Calculated properties

We ran SevenNet-0 (machine-learned potential) on NbMoCN (P3m1) and found that its formation energy from the elements is -0.39 eV atom⁻¹.
We ran PBEsol0 on GaAl3N4 (Pmc21) and found that its computed widest band gap in the vicinity of the Fermi level is 5.470 eV and its computed ε(lowest unoccupied) − ε(highest occupied) is 5.470 eV. Experimentally, GaAl3N4 (alloy, P63mc) has a band gap of 5.2 eV (film, doped, 295 K, photoluminescence).